formula & space group & system & method & remark & highest optical phonon frequency at Γ [cm⁻¹] & expt. \\
\hline
arsenic triselenide (As2Se3) & - & sheet, +1.2% biaxial strain in its plane & GGA-PBEsol & without LO-TO splitting & 256 & - \\
Rb3KHg2Pb2 & Pm & - & PET-OMAD-S (machine-learned potential) & without LO-TO splitting & 134 & - \\
trigonal Cu2Ti2Co & P-3m1 & - & EAM (force field) & without LO-TO splitting & 293 & - \\
orthorhombic Ni5Mo & Cmmm & - & SevenNet-0 (machine-learned potential) & without LO-TO splitting & 279 & - \\
tetragonal PtRu & P4/mmm & - & GGA-PBEsol & without LO-TO splitting & 213 & - \\
tetragonal AgRbC2 & P42/mmc & - & PBEsol+D3 & without LO-TO splitting & 1992 & AgRbC2 (P4/mmm): highest zone-centre phonon = 1961 cm⁻¹ (powder, Raman) \\
triclinic C8H12N4 & P-1 & at 2 GPa & HSE06+D3(BJ) & without LO-TO splitting & 3213 & - \\
Hg2Zn3Te5 & R3m & - & PET-MAD-S 1.6 (machine-learned potential) & without LO-TO splitting & 193 & - \\
tetragonal CrCa2O3Cl & P4/nmm & - & r2SCAN+rVV10 & without LO-TO splitting & 726 & - \\
monoclinic AlBa2GeP & P21/m & - & PET-OMat-S (machine-learned potential) & without LO-TO splitting & 432 & - \\
rhombohedral Al3In4N6Sb & R3m & - & PET-OMAD-S (machine-learned potential) & without LO-TO splitting & 773 & - \\
triclinic C8H6BrN3O2 & P-1 & at 4 GPa & rVV10 & without LO-TO splitting & 3129 & - \\
rhombohedral Ti4C3Pb & R-3m & - & PET-OMAD-S (machine-learned potential) & without LO-TO splitting & 656 & - \\
tetragonal Fe2USi2 & I4/mmm & +1.5% biaxial strain in the (001) plane & SevenNet-l3i5 (machine-learned potential) & without LO-TO splitting & 418 & - \\
triclinic Cu4P3Se4 & P-1 & - & PET-OMAD-S (machine-learned potential) & without LO-TO splitting & 492 & - \\
C7H7NO3S & P-1 & - & PET-MAD-S 1.6+D3(BJ) (machine-learned potential) & without LO-TO splitting & 3227 & - \\